Calculations on zinc-blende ZnO (under biaxial strain of +0.8% in the (110) plane) with PBEsol yield a mean atomic volume of 11.9 Å3/atom. Experimentally, unstrained ZnO (P63mc) has a volume of 11.80 Å³/atom (diffraction).